Calculated properties

Calculations on α-Sn (Fd-3m) with GFN1-xTB (tight binding) (remark: without LO-TO splitting) yield a highest optical phonon frequency at Γ of 215 cm-1. When Sn (diamond cubic (alpha-Sn), Fd-3m) is measured, the highest zone-centre phonon is 198 cm⁻¹ (film, 300 K, Raman spectroscopy).